1. HfV2S2Se4 [P3m1]: rVV10 bulk modulus B 40 GPa
2. Mg2GeO4 (magnesium orthogermanate) [P-3m1, #164], on the lattice of Mg2SiO4: PBEsol (remark: without LO-TO splitting) top zone-centre optical mode 843 1/cm [experimental value: unstrained Mg2GeO4 (Fd-3m): highest zone-centre phonon = 777 cm⁻¹ (powder, Raman)]